Calculated properties

C6 Ti3 W1 Zr2 in No. 123 by r²SCAN+SOC => volume 11 Å3/atom
Bi1 F1 Te1 in No. 186, under biaxial strain of +1% in the (0001) plane by HSE06 => volume 29 Å3/atom
Sc2Co3Ga in R-3m, +0.5% uniaxial strain along [1-100] by r²SCAN+rVV10 => volume 14 Å3/atom
Cs2 Pd2 Pt1 Se4 in No. 69 by r²SCAN => volume 30 Å3/atom
SrAsH in P21/m, -1.6% biaxial strain in the (010) plane by HSE06 => volume 22 Å3/atom
As4 In5 P1 in No. 119 by SevenNet-l3i5+D3(BJ) (machine-learned potential) => volume 28 Å3/atom
Ir1 Rh1 V1 Zn1 in No. 44 by MACE-MPA-0 (machine-learned potential) => volume 14 Å3/atom
La3 N2 S1 in No. 164 by r²SCAN+rVV10+SOC => volume 21 Å3/atom
La1 Li2 S3 in No. 164 by r²SCAN => volume 21 Å3/atom
Al1 Fe2 Ge1 in No. 225 by r²SCAN => volume 11 Å3/atom
NaLuS2 in R-3m by OFR2 => volume 21 Å3/atom; vs experiment: volume = 21.49 Å³/atom (293 K, diffraction)
Cd3 Mg1 S4 in No. 12 by LDA => volume 19 Å3/atom
Cl6 Ge1 K2 Zn1 in No. 146 by HSE06 => volume 34 Å3/atom
β-Sn in No. 141, uniaxial [100] strain of -2.4% by PET-OMat-S (machine-learned potential) => volume 28 Å3/atom; vs experiment: unstrained Sn (I41/amd): volume = 27.06 Å³/atom (298 K, diffraction)
NaLaIn2I6 in R3 by r²SCAN => volume 46 Å3/atom
Br2 I1 La1 in No. 36 by vdW-DF3-opt2 => volume 34 Å3/atom
Pb4 S1 Se2 Te1 in No. 10, under biaxial strain of -0.8% in the (001) plane by optB88-vdW => volume 31 Å3/atom
Ag2 Cd1 S4 Sn1 in No. 121 by HSE06 => volume 25 Å3/atom
Ga3 Ru2 Y1 in No. 191 by HSE06 => volume 17 Å3/atom
FePd2Cu in P4/mmm by PBEsol => volume 13 Å3/atom
Au1 K1 Rb1 Sb1 in No. 11 by PET-OMAD-S (machine-learned potential) => volume 34 Å3/atom
Al2 In1 P3 in No. 9 by r²SCAN => volume 22 Å3/atom
Ir1 Pt1 Ru1 Ti1 in No. 47 by BEEF-vdW => volume 15 Å3/atom
Ba2 Br2 F1 H1 in No. 115 by r²SCAN => volume 25 Å3/atom
Hf2 N1 Ta1 in No. 65 by PBEsol => volume 16 Å3/atom
Zn4SeTe3 in P4/mmm by r²SCAN => volume 22 Å3/atom
Cs1 H5 K4 in No. 12 by MACE-MPA-0 (machine-learned potential) => volume 24 Å3/atom
rock-salt SnTe in Fm-3m, +2% biaxial strain in the (111) plane by r²SCAN => volume 33 Å3/atom; vs experiment: unstrained SnTe (Fm-3m): volume = 31.11 Å³/atom (diffraction)
Cu3 Hg2 Zn1 in No. 164 by PBEsol => volume 15 Å3/atom
Ga1 Re1 Si1 in No. 129 by r²SCAN => volume 14 Å3/atom
L12 Pt3Ag, under biaxial strain of +0.8% in the (001) plane by SevenNet-l3i5 (machine-learned potential) => volume 16 Å3/atom; vs experiment: unstrained Pt3Ag (Pm-3m): volume = 14.83 Å³/atom (diffraction)
Ba1 Ca1 O4 in No. 65 by r²SCAN => volume 15 Å3/atom